formula & symmetry & case & functional & remark & result & measured \\
\hline
Zn$_4$YBa & #12 & - & SG4 & - & DOS within ~0.4 eV of E$_F$ 0.737 states/eV per atom & - \\
CdPSeTe$_2$ & #12 & - & PBEsol+D3(BJ) & - & V/N 25.8 Å3/atom & - \\
TaZr$_2$CN & #5 & - & r2SCAN+SOC & - & V/N 14.0 Å3/atom & - \\
Ta2NbOs3Rh6 & C2/m & - & vdW-DF & doubtful: it includes the strain energy of another functional's geometry & ΔH$_{mix}$ relative to TaOsRh$_2$ (P4/mmm) and NbOsRh$_2$ (P4/mmm) -0.090 meV per atom & - \\
W$_5$V$_3$ & #229 & - & HSE06 & - & calculated band gap 0.00 eV & - \\
Pt$_2$WS$_2$Se$_4$ & #156 & - & LDA & doubtful: it relaxed to a cell whose proportions differ from the given one's by over 8% & V/N 18.9 Å3/atom & - \\
Al$_4$PtRh$_3$ & #47 & at 1.5 gigapascals & HSE06 & - & calculated band gap 0.00 eV & - \\
Ga3P2N & P3m1 & - & r2SCAN & - & lowest optical-branch frequency at the BZ center (negative for an imaginary mode) 76.40 cm-1 & - \\
ZnZr$_5$ & #189 & - & rVV10 & - & calculated band gap 0.00 eV & - \\
Cu$_2$MgSrAs$_2$ & #164 & - & PBEsol & without LO-TO splitting & highest Γ-point phonon frequency 258 cm-1 & - \\
PbO & Imm2 & -0.8% biaxial strain in the (001) plane & PBEsol & - & E$_{strain}$ 0.607 meV per atom; avg. in-plane stress (+ = tension) -0.635 GPa & - \\
SnCu$_3$ & #194 & +1% biaxial strain parallel to (0001) & HSE06 & - & lowest optical-branch frequency at the BZ center (negative for an imaginary mode) 83.12 cm-1 & - \\
2H-SiC & #186 & ε$_{biax}$ = +2.4% in the (11$\bar{2}$0) plane, all other strains zero & PET-MAD-S 1.6 (machine-learned potential) & - & E$_{strain}$ 19.28 meV per atom; avg. in-plane stress (+ = tension) 11.92 GPa & - \\
BiScO$_2$I$_2$ & #99 & - & r2SCAN+D3(BJ) & doubtful & directionally averaged hole effective mass (harmonic mean) 0.588 mₑ & - \\
Sc4HfTiIn6 & I4/mmm & - & LDA (VWN) & - & magnetic moment 0.00 μB/atom & - \\
Sn$_2$Cr & #139 & - & optB88-vdW & - & Debye temperature from elastic constants 318.3 K & - \\
IrRuTiMg & #44 & - & MACE-MPA-0 (machine-learned potential) & - & V/N 14.9 Å3/atom & - \\
V$_2$HfS$_4$Se$_2$ & #164 & using the TiV$_2$S$_4$Se$_2$ cell parameters & vdW-DF2 & - & magnetic moment 0.23 μB/atom & - \\
zinc-blende BeSe & #216 & strained +3% in shear between [001] and [110] & GFN1-xTB (tight binding) & - & E$_{strain}$ 4.194 meV per atom; shear stress 2.635 GPa & - \\
Sr3SiO5 & P-43m & - & GW (G0W0 from HSE06) & - & calculated lowest direct bandgap 5.323 eV & - \\
Zr$_2$As & #139 & - & r2SCAN & - & DOS within ~0.2 eV of E$_F$ 0.580 states/eV per atom & - \\
CdGeN$_2$ & #122 & +1.6% biaxial strain parallel to (001) & PBEsol & - & V/N 13.1 Å3/atom & - \\
Sr$_3$OTe$_2$ & #164 & - & r2SCAN & - & formation energy -2.11 eV atom⁻¹ & - \\
FeSi-type RuSi & #198 & +0.5% uniaxial deformation along [110] & TPSSh & - & calculated lowest direct bandgap 0.789 eV & unstrained RuSi (P213): band gap = 0.26 eV (electrical transport) \\
β-TeO$_3$ & - & -4.5% biaxial strain parallel to (11$\bar{2}$0) & PBEsol & without LO-TO splitting & highest Γ-point phonon frequency 837 cm-1 & - \\
PB$_3$O$_6$ & #5 & - & r2SCAN & doubtful & directionally averaged hole effective mass (harmonic mean) 4.788 mₑ & - \\
ZnCd$_5$Se$_6$ & #156 & - & r2SCAN & - & lowest optical-branch frequency at the BZ center (negative for an imaginary mode) 21.59 cm-1; lattice thermal conductivity (κ$_{xx}$ + κ$_{yy}$ + κ$_{zz}$)/3 at 300 K 4.703 W/(m·K); κ$_{ph}$(300 K) perpendicular to the c axis 4.691 W/(m·K); directionally averaged lattice thermal conductivity at 300 K without isotope scattering 4.791 W/(m·K) & - \\
K3RbSr4Bi4 & I4mm & - & MACE-MPA-0 (machine-learned potential) & - & S-wave velocity of the polycrystalline material 1.145 km s⁻¹; Debye temperature from elastic constants 106.9 K & - \\
KLiSnS2 & C2/m & at 1 GPa & r2SCAN & - & V/N 25.3 Å3/atom & - \\
Ga$_2$Se$_2$Te & #166 & +0.5% biaxial strain parallel to (0001) & r2SCAN+rVV10 & - & V/N 23.7 Å3/atom & unstrained Ga2Se2Te (I41md): volume = 28.26 Å³/atom (diffraction) \\
Al$_4$Rh$_3$Ru & #123 & - & OFR2 & - & DOS within ~0.2 eV of E$_F$ 0.222 states/eV per atom & - \\
VAl & P21/m & - & rev-vdW-DF2 & - & calculated band gap 0.00 eV & - \\